Computed values

## IPZr (P3m1)
r2SCAN+rVV10 results
effective mass of electrons: 0.77 m_e

## MnFe2Ru2Ni7 (Pmmm)
PBE results
electronic density of states near the Fermi level (within about 0.4 eV): 1.238 states/eV per atom
spin polarization around the Fermi energy: -0.99 %
largest local spin magnetic moment μ_spin: 2.765 μB

## Ge5Si7 (Cm)
PET-OMat-S (machine-learned potential) results
Debye temperature (elastic): 456.1 K

## As2Ga3InSb2 (Amm2)
PBEsol results
calculated energy gap: 0.00 eV

## AlGa3N4 (P3m1), +3% equibiaxial strain in (0001), other strain components zero
PBEsol results
remark: without LO-TO splitting
highest optical phonon frequency at Γ: 717 cm-1

## CaO6PbV2 (P4/mmm)
SevenNet-0 (machine-learned potential) results
Voigt–Reuss–Hill shear modulus: 47.18 GPa
E_VRH: 128.2 GPa
elastic tensor component C11: 177.3 GPa
elastic tensor component C12: 121.5 GPa
elastic tensor component C13: 140.7 GPa
elastic tensor component C33: 225.4 GPa

## Ta2W3CN4 (P-6m2)
PET-OMat-S (machine-learned potential) results
remark: without LO-TO splitting
highest optical phonon frequency at Γ: 703 cm-1

## HfMo2N6W3 (P-3m1), under an applied pressure of 4 GPa
PBEsol results
relative volume change: -1.055 %

## GeSi5Sn2 (P3m1), uniaxial strain ε = +0.5% along [11-20]
PBE results
electronic density of states near the Fermi level (within about 0.2 eV): 0.061 states/eV per atom

## ScB2N3 (Fmm2)
r2SCAN+rVV10 results
effective mass of electrons: 0.53 m_e

## CdPbSe2 (P-4m2)
LAK results
remark: doubtful: it includes the strain energy of another functional's geometry
formation energy from the elements: -0.61 eV atom⁻¹

## NiAs-type titanium monosulfide, uniaxial strain ε = +1% along [0001]
PBE results
electronic density of states near the Fermi level (within about 0.2 eV): 0.580 states/eV per atom
average v_F: 2.670 10⁵ m/s
strain energy E_s: 0.938 meV atom⁻¹
σ (uniaxial, tension positive): 2.322 GPa

## face-centered cubic rhodium
optB88-vdW results
electronic density of states near the Fermi level (within about 0.2 eV): 1.347 states/eV per atom
average v_F: 5.962 10⁵ m/s
Voigt–Reuss–Hill shear modulus: 150.7 GPa
E_VRH: 379.0 GPa
elastic tensor component C11: 413.6 GPa
elastic tensor component C12: 184.1 GPa
measured: shear modulus = 150 GPa (298 K), Young's modulus = 379 GPa (fcc, 293 K), C11 = 413 GPa (single crystal), C12 = 194 GPa (single crystal)

## MgO2Zn (R-3m), uniaxial strain ε = -2% along [0001]
PBEsol results
calculated direct band gap: 2.997 eV
measured: MgO2Zn (alloy, P63mc): band gap = 4.5 eV (film)

## AuCl (I41/amd)
PBE0@PBE results
calculated energy gap: 2.71 eV

## LiAuF6 (R-3)
LDA results
calculated energy gap: 2.06 eV

## Cu2In2S3Se (C2), -0.5% equibiaxial strain in (001)
PBEsol results
maximum first-shell bond length around copper: 2.427 Å
strain perpendicular to the (001) plane: 0.582 %

## Ga2SeTe (P-6m2), uniaxial strain ε = +2% along [11-20]
HSE06 results
calculated direct band gap: 0.717 eV
measured: GaTe0.5Se0.5 (alloy, monoclinic, C2/m): band gap = 1.8 eV (nanostructure, photoluminescence)

## Ni4Al2BiSb (Pm)
LDA results
a: 5.226 Å
b lattice parameter: 3.842 Å
c: 5.756 Å
density: 8.901 g/cc
mean NN distance: 2.449 Å
β angle of the conventional unit cell: 90.31 degrees

## GeO8Si2Ti (P-1), under an applied pressure of 4 GPa
PBEsol results
volume: 8.7 Å3/atom

## Cl6SnZr (P-31m)
PET-OMat-S (machine-learned potential) results
remark: doubtful: it includes the strain energy of another functional's geometry
formation energy from the elements: -1.68 eV atom⁻¹

## N2O3Zr3 (Cmc21)
MACE-MPA-0 (machine-learned potential) results
volume: 14.8 Å3/atom

## AlFMnO5Sr2 (Pmmm)
PBEsol results
remark: not the ground state
formation energy from the elements: -2.79 eV atom⁻¹

## GeN4Si2 (P21/m)
PBE results
volume: 11.3 Å3/atom